Calculated properties

Within DSH, rock-salt YN [No. 225] (strained +3.38% in shear between [001] and [110]) is found to have a theoretical smallest valence-to-conduction band gap at the same k-point of 1.546 eV. When unstrained YN (Fm-3m) is measured, the smallest direct gap is 1.45 eV (powder, optical absorption edge).

Ge1 O4 Zr1 [No. 12] was studied in GW (G₀W₀@HSE06), where its theoretical band gap equals 6.46 eV.

tantalum platinum silicide (TaPtSi) [No. 62] (+1.5% biaxial (001) strain at constant perpendicular cell length) was studied in r2SCAN+D3(BJ)-ATM+SOC, where its density of states within about 0.4 eV of the Fermi energy equals 0.485 states/eV per atom, its strain-induced change in total energy equals 11.00 meV per atom and its half-trace of the in-plane stress tensor (compression negative) equals 7.554 GPa.

neodymium zirconium oxide (Nd2Zr2O7) [No. 12] (lattice fixed to that of Gd2Zr2O7) was studied in HLE16, where its max. atomic spin moment m_s equals 3.149 Bohr magnetons. In experiments on unstrained Nd2Zr2O7 (cubic pyrochlore, Fd-3m), the ordered moment is 1.26 μB (for Nd, 0.1 K, neutron diffraction).

intermetallic ZrTiCo2 [No. 225] was studied in N12, where its formation energy equals -0.32 eV atom⁻¹.

Within r2SCAN, zirconium copper silver silicide (Zr2Cu3AgSi4) [No. 21] is found to have a unit-cell edge length a of 5.356 angstrom, a cell length b of 10.41 angstrom, a unit-cell edge length c of 5.361 angstrom, a density ρ of 6.593 g/cc and a mean nearest-neighbor separation of 2.440 angstrom.

iron silicide (FeSi) [No. 14] (uniaxially strained by +0.8% along [100]) was studied in PBEsol, where its magnetic moment per atom equals 0.37 μB per atom. In experiments on unstrained FeSi (phase not stated), the saturation moment per atom is 0.1 μB (5 K, disordered alloy, per Fe atom, magnetisation measurements).

Within PET-OMat-S (machine-learned potential), intermetallic Hf4ZrIr5 [No. 123] is found to have a lowest Γ-point phonon frequency excluding acoustic modes (imaginary reported as negative) of 28.93 cm-1.

Ca1 Cu1 O1 S1 [No. 186] was studied in MACE-MPA-0 (machine-learned potential), where its Voigt–Reuss–Hill shear modulus equals 29.58 GPa, its modulus of elasticity (Hill average) equals 78.59 GPa, its C11 equals 137.6 GPa, its C12 equals 71.09 GPa, its C13 equals 49.66 GPa and its C33 equals 93.38 GPa.

Within PBEsol, As1 Cl1 Cu2 [No. 156] (under 3 GPa pressure) is found to have a density of states within about 0.2 eV of the Fermi energy of 0.357 states/eV per atom and a Fermi velocity averaged over the Fermi surface of 5.174 10⁵ m/s.

MgCd2ZnTe4 [P-42m] was studied in LDA, where its volume equals 30.9 Å³ per atom.

magnesium mercury lead arsenide (MgHgPb2As4) [No. 82] was studied in r2SCAN, where its bulk modulus B equals 48 GPa.

Hf2 S5 Se1 Sn1 [No. 156] was studied in LDA, where its average electron effective mass equals 0.47 m0.

zinc selenide (ZnSe) [No. 160] ((0001)-plane biaxial strain: +0.5%) was studied in MS2, where its theoretical band gap equals 1.60 eV. In the lab, unstrained ZnSe (F-43m) shows a band gap of 2.58 eV (298 K).

Within r2SCAN+D3(BJ)-ATM, C4H12F4O2Se2Sn2 [No. 2] (remark: doubtful) is found to have an average electron effective mass of 1.61 m0.

strontium scandium sulfide (SrSc2S4) [No. 97] (lattice fixed to that of SrAl2S4) was studied in r2SCAN, where its directionally averaged hole effective mass (harmonic mean) equals 1.970 m0, its C11 equals 70.74 GPa, its C12 equals 17.26 GPa, its C13 equals 38.66 GPa and its C33 equals 163.2 GPa.